DFT results

Formula  Space group  Case  Method  Remark  Result  expt.
Li2NbO6Ta  R3  -  PBEsol0  -  theoretical E_g 5.73 eV  -
CHf2N2V  Immm  ε_biax = +2.4% in the (001) plane, all other strains zero  PET-MAD-S 1.6 (machine-learned potential)  -  strain energy E_s 23.46 meV per atom; mean in-plane stress σ_∥ (positive = tensile) 13.63 GPa  -
GeSi3TaTi  C2  -  PBE  -  D_calc 7.177 g cm⁻³; nearest-neighbor distance averaged over all atoms 2.574 Å; lattice parameter a 4.866 Å; b lattice parameter 8.427 Å; c 4.985 Å; interaxial angle β in the conventional cell 119.2 deg  -
NbP  I4_1md  under biaxial strain of -1% in the (001) plane  MS2  -  strain energy E_s 4.086 meV per atom; mean in-plane stress σ_∥ (positive = tensile) -3.841 GPa  -
RuSiSm  P4/nmm  -  PBEsol  -  average DOS within approximately ±0.2 eV of the Fermi level 3.719 states/eV per atom; spin polarization near the Fermi level 90.84 %; largest on-site spin moment 5.497 μB  -
AgKNa2O2  I4mm  -  PBEsol  -  ΔH_f -1.00 eV/atom  -
gray tin (Sn)  -  under uniaxial strain of -1.6% in the [001] direction  GFN1-xTB (tight binding)  -  strain energy E_s 0.957 meV per atom; longitudinal stress in uniaxial tension (+) or compression (−) -0.539 GPa  -
SiSn  P6_3mc  -  GFN1-xTB (tight binding)  without LO-TO splitting  top zone-centre optical mode 361 cm⁻¹  -
NbO4Ta  Cmmm  -  SevenNet-l3i5 (machine-learned potential)  -  mean atomic volume 12.2 Å^3/atom  -
CTaW  C2/m  under biaxial strain of -2.4% in the (001) plane  PBE  -  mean atomic volume 12.8 Å^3/atom  -
CdS2Zn  P6_3mc  -  GLLB-SC  -  hole conductivity effective mass (directional harmonic mean) 0.495 m₀  -
BiO6SbTl6  Cm  -  AM05  -  theoretical direct gap E_g,dir 1.513 eV  -
1T-PtSe2  P-3m1  under biaxial strain of +1.5% in the (0001) plane  rev-vdW-DF2  -  theoretical E_g 0.00 eV  PtSe2 (1T, P-3m1): band gap = 0.62 eV (film, bilayer, scanning tunneling spectroscopy)
AgNi  P-6m2  -  MACE-MPA-0 (machine-learned potential)  -  ΔH_f 0.30 eV/atom  -
GeN8Si5  Pm  under biaxial strain of +3% in the (001) plane  GFN1-xTB (tight binding)  -  m_e* 1.04 m₀  -
Ba2TiRuO6  P4/mmm  -3% biaxial strain in the (001) plane  PBEsol  -  strain along the (001) plane normal 2.198 %  -
CaGaN  P4/nmm  -  PBEsol  -  mean atomic volume 15.6 Å^3/atom  volume = 16.05 Å³/atom (diffraction)
GePdW  P4/nmm  -  TPSS  doubtful: it includes the strain energy of another functional's geometry  ΔH_f 0.02 eV/atom  -
Al2AsBi  R3m  -  PBEsol  -  D_calc 5.168 g cm⁻³; nearest-neighbor distance averaged over all atoms 2.537 Å; lattice parameter a 4.243 Å; c 20.89 Å; mean distance between the bismuth site and the 4 closest atoms 2.683 Å  -
La2O6PbSn  R-3  under uniaxial strain of -1.2% in the [11-20] direction  PBE  -  average transverse strain 0.410 %  -
CO2Ti2  I-4m2  under uniaxial strain of +2% in the [100] direction  PBEsol+U  -  theoretical direct gap E_g,dir 0.927 eV  -
MgO6Si2Zn  R3  -  SevenNet-l3i5 (machine-learned potential)  -  bulk modulus 186 GPa  -
RuNiCuAl  P4mm  +2% uniaxial strain along [001]  PBEsol  doubtful  longitudinal stress in uniaxial tension (+) or compression (−) 2.295 GPa  -
BiPd  P6_3/mmc  -  WC  -  average DOS within approximately ±0.2 eV of the Fermi level 0.491 states/eV per atom; mean carrier speed at the Fermi energy 8.469 10⁵ m/s  -